Within GW (G0W0@PBE), cubic perovskite ZnKF₃ is found to have a calculated lowest direct bandgap of 8.903 eV.
Sn₂GeSiO₈ (Pm) (+1.5% biaxial strain in the (001) plane, other dimensions held) was studied in GW (G0W0@PBE), where its calculated lowest direct bandgap equals 2.313 eV.
InAlPAs (Pm) (on the lattice of InAlPSb) was studied in PBE, where its calculated lowest direct bandgap equals 0.519 eV.
Cs2TaNbO6 (Fm-3m) was studied in SCAN, where its calculated lowest direct bandgap equals 1.989 eV.
CdBa₃F₈ (Pm) was studied in HSE06@PBE, where its calculated lowest direct bandgap equals 7.039 eV.
Experiment gives CuBS2 (I-42d) an optical gap of 3.61 eV (at an unstated temperature, by diffuse reflectance, on a powder). CuBS₂ (I4̄2d) was studied in PBEsol, where its calculated lowest direct bandgap equals 1.634 eV.
When unstrained CdSe (zincblende, F-43m) is measured, the band gap is 1.7 eV (300 K). Within PBE, zinc-blende CdSe (+1% uniaxial strain along [110], other dimensions held) is found to have a calculated lowest direct bandgap of 0.429 eV.
SnSiO₄ (F4̄3m) was studied in GW (G0W0@LDA), where its calculated lowest direct bandgap equals 5.992 eV.
Within LDA, NbNaSe₂ (P6₃/mmc) (+1.2% biaxial strain in the (0001) plane) is found to have a calculated lowest direct bandgap of 1.179 eV.
Within LDA, GeF₂ (P2₁2₁2₁) is found to have a calculated lowest direct bandgap of 4.264 eV.
Pb₂RbCsI₆ (P4/mmm) (on the lattice of CsRbPb2Br6) was studied in PBE, where its calculated lowest direct bandgap equals 0.407 eV.
Within B3PW91, tetragonal CaC₂ is found to have a calculated lowest direct bandgap of 4.166 eV.
TiSiO₄ (Cmmm) was studied in LDA, where its calculated lowest direct bandgap equals 0.964 eV.
GaInSc₂Se₆ (R3) (+1% biaxial strain in the (0001) plane) was studied in PBEsol, where its calculated lowest direct bandgap equals 1.055 eV.
Within HSE06, SrGeCO (P3m1) is found to have a calculated lowest direct bandgap of 2.351 eV.
Al₂PAs (R3m) was studied in r²SCAN, where its calculated lowest direct bandgap equals 2.612 eV.
Within PBEsol, perovskite-type NbRbO₃ (Amm2) (-4.5% biaxial strain in the (001) plane) is found to have a calculated lowest direct bandgap of 2.906 eV.
Sn₂InLiO₆ (Pmm2) was studied in PBE0@PBE, where its calculated lowest direct bandgap equals 3.187 eV.
Within PBE0, AlB2N2P (P-6m2) is found to have a calculated lowest direct bandgap of 0.972 eV.
Within HSE06, Pb2ZrTiO6 (P4mm) is found to have a calculated lowest direct bandgap of 4.166 eV.
Within WC, Cs₄HFBr₂ (Cmmm) is found to have a calculated lowest direct bandgap of 3.726 eV.
TiGe₃O₈ (Immm) (on the lattice of TiSi3O8) was studied in PBEsol, where its calculated lowest direct bandgap equals 2.097 eV.
In experiments on CuAgS (room-temperature orthorhombic (beta), Cmc21), the band gap is 1.25 eV (powder, 300 K, diffuse reflectance). CuAgS (Cmcm) was studied in HSEsol, where its calculated lowest direct bandgap equals 1.065 eV.
Sn4S7Se (R3m) (+2.4% uniaxial strain along [11-20]) was studied in HSE06@PBE, where its calculated lowest direct bandgap equals 1.596 eV.
Within HSE06@PBE, GeSi₂ (P3m1) is found to have a calculated lowest direct bandgap of 1.901 eV.
SnCdGe₂O₇ (C2) (+2% uniaxial strain along [100]) was studied in LDA, where its calculated lowest direct bandgap equals 1.966 eV.
Cd₂SSe (Amm2) was studied in r²SCAN, where its calculated lowest direct bandgap equals 1.014 eV.
PbGeO2 (P4/nmm) was studied in HSE03, where its calculated lowest direct bandgap equals 2.150 eV.
Measurements on Al0.5Ga1.5O3 (alloy, monoclinic beta, C2/m) find a band gap of 5.15 eV (film, XPS energy loss onset). Within HSE06@PBE, AlGa₃O₆ (Cm) (at 7.5 GPa) is found to have a calculated lowest direct bandgap of 4.549 eV.
GaScMgO₄ (R3m) (+3% biaxial strain in the (0001) plane) was studied in mBJ, where its calculated lowest direct bandgap equals 5.266 eV.
Within HSE06@PBE, NaSbCl2I2 (P3m1) (at 3 GPa) is found to have a calculated lowest direct bandgap of 2.387 eV.
A two-dimensional crystal of ScSbSe₂Te (+0.5% biaxial strain in its plane) was studied in PW91, where its calculated lowest direct bandgap equals 1.310 eV.